Computed values

According to r2SCAN meta-GGA, a sheet of Pb2Sn2I7Br (+4% biaxial strain in its plane) (remark: doubtful) has an electron affinity (EA) of 4.19 eV.
At the PBE+U level, orthorhombic CrV₃O₆F₂ (space group Amm2, No. 38) shows a net spin moment of 0.58 μB per atom.
In the lab, CuInS2 (I-42d) shows a highest zone-centre phonon of 328 cm⁻¹ (infrared spectroscopy). At the DFT (PBE) level, trigonal CuInS₂ (space group P3m1, No. 156) (remark: without LO-TO splitting) shows an ω_max(Γ) of 313 cm-1.
According to r2SCAN meta-GGA, monoclinic Li₂FeV₃O₁₀ (space group Pm, No. 6) has a net spin moment of 0.31 μB per atom.
At the PET-OMat-S (machine-learned potential) level, trigonal Au₅CuSn₆ (space group P-3m1, No. 164) shows a formation energy per atom of -0.19 eV atom⁻¹.
At the r2SCAN+rVV10 level, PtAu (space group P4/mmm) (+1% biaxial strain in the (110) plane, other dimensions held) shows a mean density of states in a window of roughly ±0.2 eV centred on E_F of 0.731 states/eV per atom, a mean Fermi velocity ⟨v_F⟩ of 5.301 10⁵ m/s, a strain energy of 4.356 meV/atom and a mean in-plane stress σ_∥ (positive = tensile) of 4.196 GPa.
Measurements on unstrained Li2TiF6 (P42/mnm) find a volume of 10.64 Å³/atom (diffraction). According to DFT (PBEsol), tetragonal Li₂TiF₆ (space group P4₂/mnm, No. 136) (-1.5% (001) biaxial strain) has a cell volume per atom of 10.4 A^3/atom.
According to BLYP, Sc2TlBi3 (space group P-6m2) has a mean density of states in a window of roughly ±0.2 eV centred on E_F of 0.710 states/eV per atom.